Computed values

Task: estimate the HSE06@PBE result for GeSiO4 (P21/c) (+2.25% uniaxial strain along [001], other dimensions held).
Answer: computed minimum direct band gap 4.793 eV

Task: estimate the GW (G0W0@LDA) result for MgTe (F-43m).
Answer: computed minimum direct band gap 3.377 eV
As measured, it has a band gap of 3.5 eV (quoted in the Experimental column of Table 1).

Q: What does HSE06 give for GeHfO3 (Pm-3m)?
A: The computed minimum direct band gap is 2.901 eV.

Q: What does HSE06 give for NaLi5Sb2 (P3m1)?
A: The computed minimum direct band gap is 2.081 eV.

Task: estimate the PBE result for ordered Ga1.5Al0.5O3 (Cm, No. 8) (ε_biax = +2% in the (001) plane).
Answer: computed minimum direct band gap 2.191 eV
In the lab, Ga1.5Al0.5O3 (alloy, monoclinic beta, C2/m) shows a band gap of 5.15 eV (film, XPS energy loss onset).

Task: estimate the LDA result for WSSe (R3m, No. 160).
Answer: computed minimum direct band gap 1.806 eV
In the lab, WSSe (alloy, P63/mmc) shows an optical gap of 1.77 eV (1 layer, micro-photoluminescence peak).

Q: What does PBEsol give for ScTaO4 (Cmc21) (+1% biaxial strain in the (001) plane)?
A: The computed minimum direct band gap is 3.299 eV.

Q: What does PBE give for paraelectric LiNbO3 (R-3c) (at 6 GPa)?
A: The computed minimum direct band gap is 2.664 eV.
Measurements on LiNbO3 (R3c) at ambient pressure find a smallest direct gap of 4.12 eV (optical absorption).

Q: What does PBE0 give for SnSSe (Cc) (+1.6% uniaxial strain along [010], other dimensions held)?
A: The computed minimum direct band gap is 3.238 eV.

Q: What does r2SCAN give for ordered Cs0.5Li0.5Te (P63/mmc, No. 194)?
A: The computed minimum direct band gap is 0.280 eV.

Q: What does PBE give for InScO3 (R3c, No. 161) (fixed InAlO3 cell)?
A: The computed minimum direct band gap is 3.644 eV.

Q: What does HSE06@PBE give for Zn4WO7 (F-43m, No. 216)?
A: The computed minimum direct band gap is 4.796 eV.

Task: estimate the r²SCAN+D3(BJ) result for GeC (P3m1).
Answer: computed minimum direct band gap 3.617 eV

Task: estimate the HSE06@PBE result for ZnPtF6 (R-3, No. 148) (uniaxially strained by +1% along [11-20]).
Answer: computed minimum direct band gap 4.318 eV

Q: What does GW (G0W0@PBEsol) give for ordered Zr0.5Ti0.5O2 (Cmmm, No. 65) ((100) plane strained biaxially by -2.4%, remaining dimensions unchanged)?
A: The computed minimum direct band gap is 3.954 eV.
Experimentally, unstrained Zr0.5Ti0.5O2 (alloy, Pbcn) has a band gap of 3.65 eV (diffuse reflectance at room temperature).

Q: What does PBE0@PBE give for InGa5P6 (P3m1, No. 156) (shear strain of +5.4% between the [1-100] and [11-20] directions)?
A: The computed minimum direct band gap is 2.131 eV.

Task: estimate the HSE06@PBE result for InNbO4 (Cmmm) (at 15 GPa).
Answer: computed minimum direct band gap 4.304 eV

Task: estimate the HSE06@PBE result for a sheet of AlIn4GaSe6.
Answer: computed minimum direct band gap 2.290 eV

Task: estimate the B3LYP result for rock-salt scandium(III) nitride (ε_biax = -1.5% in the (001) plane).
Answer: computed minimum direct band gap 2.342 eV
When unstrained ScN (rock-salt, Fm-3m) is measured, the smallest direct gap is 2.1 eV.

Task: estimate the GW (G0W0@PBE) result for fluorite-type mercury difluoride (pressure: 10 GPa).
Answer: computed minimum direct band gap 2.716 eV

Q: What does HSE06 give for rock-salt SnTe (Fm-3m) (+1.5% biaxial strain in the (001) plane) (remark: doubtful: the gap is so narrow that the bands may be crossed or inverted)?
A: The computed minimum direct band gap is 0.136 eV.
Experimentally, unstrained SnTe (NaCl type, Fm-3m) has a band gap of 0.18 eV (at L).

Q: What does HSE06 give for MgGeSn2O6 (R3, No. 146)?
A: The computed minimum direct band gap is 3.249 eV.

Task: estimate the RPBE result for AlBiFe2O6 (R3) (on the lattice of ScBiFe2O6).
Answer: computed minimum direct band gap 0.878 eV

Q: What does PBE+D4 give for Al2SeS (P-6m2) (on the lattice of Ga2SeS)?
A: The computed minimum direct band gap is 1.982 eV.